Cd4S3Te [Cm], (010) surface, 8.5 Å film by HISS+SOC → VBM depth below vacuum 6.5 eV
LiSnAs [No. 166], neutral Sn-site vacancy (VSn), 24-atom host supercell, chemical potentials taken from the elemental phases by PET-OMat-S+D3(BJ) (machine-learned potential) → formation enthalpy 1.6 eV
Ti3V2C5, film, in (010) orientation,, roughly 8 Å in thickness, outermost Ti sites occupied by Cr by BLYP (remark: doubtful) → WF 3.9 eV
Gd2AgZn(110) surface [No. 123], thickness t = 7.6 Å by BEEF-vdW → DOS within ~0.2 eV of E_F 1.643 states/eV per atom, near-E_F spin polarization -31.50 %, maximum local spin moment 6.833 Bohr magnetons
RaAs2O6 [No. 162], neutral As-site vacancy (VAs), calculated in a cell of 27 atoms by PBEsol+SOC → total magnetic moment per cell 4.984 Bohr magnetons, maximum local spin moment 0.579 Bohr magnetons, largest single-atom μ_orb (magnitude) 0.004 Bohr magnetons
TcF2Cl2 [No. 65] by r²SCAN+rVV10 → lattice parameter a 6.789 Å, lattice parameter b 7.232 Å, cell parameter along the c axis 3.558 Å
CaPtCuGa2(100) surface [No. 129], thickness t = 6.4 Å by HSE06 → calculated bandgap energy 0.0 eV
Sc2HfIn3 [No. 123] by PBEsol → c33 123.6 GPa, c44 69.12 GPa, Poisson's ratio (Voigt–Reuss–Hill average) 0.264, polycrystalline longitudinal sound velocity 4.295 km/s, isotropic aggregate V_S 2.432 km/s, Debye temperature from elastic constants 290.7 K
1T'-WTe2 [No. 11], isolated sheet, layer count 2 by rVV10 → energy of cleavage 0.5 J/m²
AsSe2, neutral As-site vacancy (VAs) in a sheet, calculated in a cell of 30 atoms by r2SCAN (remark: doubtful: the moment doesn't fit the electron count, so bands are partly filled on this k-mesh) → calculated widest band gap in the vicinity of the Fermi level 1.234 eV, calculated electronic gap between occupied and empty levels 0.000 eV
InBP2(11-20) surface [No. 160], thickness t = 7.3 Å by HISS (remark: doubtful: this k-mesh is coarse for a metal) → electron affinity χ 4.0 eV
AgInTe2 [No. 4] by HSE12s → calculated bandgap energy 0.7 eV [observed: AgInTe2 (I-42d): band gap = 0.96 eV]
Ni2HfGe2 [I4/mmm], (100) surface, 5.7 Å film by HISS → calculated bandgap energy 0.0 eV
Sr2Ru3O8(110) surface [No. 12], thickness t = 5.4 Å by HISS (remark: doubtful: this k-mesh is coarse for a metal) → VBM depth below vacuum 5.4 eV
YScN2 [No. 47] by HSEsol (remark: doubtful) → m_e* 0.23 m_e
Sc5HfZn6, film, in (010) orientation,, film thickness ~14 Å, {110}-oriented with respect to the parent cubic axes, Y in place of the outermost Sc by r2SCAN → WF 3.1 eV